Computed values

trigonal ReNb<sub>2</sub>ZrS<sub>8</sub> in #156 / HSE06+D3(BJ) / V/N 19 Å³ per atom
In3GaSbAs3 in Amm2 / optPBE-vdW / V/N 30 Å³ per atom
tetragonal Ga<sub>2</sub>Nb<sub>3</sub> in #127 / DFT (PBEsol) / V/N 16 Å³ per atom [observed: volume = 16.77 Å³/atom (diffraction)]
hexagonal ZrP<sub>2</sub> in #191 / HISS / V/N 16 Å³ per atom [observed: ZrP2 (Pnma): volume = 16.69 Å³/atom (diffraction)]
orthorhombic ZnPbS<sub>2</sub> in #31 / optPBE-vdW / V/N 26 Å³ per atom
tetragonal Al<sub>5</sub>P<sub>4</sub>As in #82 / DFT (r2SCAN) / V/N 21 Å³ per atom
trigonal Y<sub>3</sub>AsTe<sub>2</sub> in #164, under biaxial strain of +0.75% in the (0001) plane / PET-OMat-S (machine-learned potential) / V/N 28 Å³ per atom
trigonal V<sub>2</sub>Ag<sub>2</sub>MgBaO<sub>8</sub> in #147 / DFT (LDA) / V/N 13 Å³ per atom
rhombohedral MgS in #160 / hybrid DFT (HSE06) / V/N 23 Å³ per atom [observed: MgS (Fm-3m): volume = 17.61 Å³/atom (diffraction)]
orthorhombic W<sub>2</sub>VZrN<sub>2</sub> in #38 / hybrid DFT (HSE06) / V/N 13 Å³ per atom
tetragonal SnV<sub>2</sub> in #139, under biaxial strain of +2% in the (100) plane / hybrid DFT (HSE06) / V/N 16 Å³ per atom
tetragonal Na<sub>2</sub>FrAsO<sub>4</sub> in #121 / DFT (LDA) / V/N 16 Å³ per atom
WMoPt2Al4 in Pmmm / vdW-DF2 / V/N 16 Å³ per atom
tetragonal AlZnSc<sub>2</sub> in #123, under biaxial strain of +1% in the (110) plane / PET-OMAD-S (machine-learned potential) / V/N 19 Å³ per atom
NiCuAl in Cmcm / AM05 / V/N 12 Å³ per atom
rhombohedral ThSrBr<sub>6</sub> in #148, under biaxial strain of +1% in the (0001) plane / PET-OMat-S+D3(BJ) (machine-learned potential) / V/N 37 Å³ per atom
rhombohedral Pt in #166 / DFT (PBEsol) / V/N 15 Å³ per atom [observed: Pt (Fm-3m): volume = 15.09 Å³/atom (diffraction)]
rhombohedral GaHf<sub>2</sub>C in #166, -0.75% uniaxial strain parallel to [11-20] / hybrid DFT (HSE06) / V/N 16 Å³ per atom
triclinic GeB<sub>2</sub>ZrS<sub>3</sub>O<sub>3</sub> in #1 / MACE-MPA-0 (machine-learned potential) / V/N 17 Å³ per atom
cubic NbTiBa<sub>2</sub>O<sub>6</sub> in #225, under 2 GPa pressure / DFT (r2SCAN) / V/N 13 Å³ per atom
hexagonal Zn<sub>2</sub>Ti<sub>6</sub>C in #189 / hybrid DFT (HSE06) / V/N 15 Å³ per atom
cubic Sc<sub>6</sub>Ca<sub>4</sub>O<sub>13</sub> in #217 / SevenNet-l3i5 (machine-learned potential) / V/N 18 Å³ per atom
tetragonal NbTiCN in #119 / vdW-DF3-opt1 / V/N 10 Å³ per atom
tetragonal Al<sub>2</sub>Ru in #139 / rev-vdW-DF2 / V/N 14 Å³ per atom
tetragonal Zn<sub>2</sub>ZrY in #123 / MS1 / V/N 20 Å³ per atom
cubic NiMn<sub>2</sub>Cr in #225, under biaxial strain of +3.6% in the (001) plane / optPBE-vdW (remark: doubtful) / V/N 12 Å³ per atom
orthorhombic AlYO<sub>3</sub> in #26 / PET-OMat-S (machine-learned potential) / V/N 11 Å³ per atom [observed: AlYO3 (P63/mmc): volume = 12.34 Å³/atom (diffraction)]
monoclinic WZr<sub>5</sub> in #12 / hybrid DFT (HSE06) / V/N 22 Å³ per atom
monoclinic Cu<sub>3</sub>AgIr in #8, under biaxial strain of +2.4% in the (001) plane / HSE12s / V/N 14 Å³ per atom
RuIrGeSi in P4mm / hybrid DFT (HSE06) / V/N 13 Å³ per atom
monoclinic TiHfGe<sub>2</sub> in #10 / optB88-vdW / V/N 18 Å³ per atom
La2Ag2ZnHgGa4 in C222 / rVV10+U / V/N 22 Å³ per atom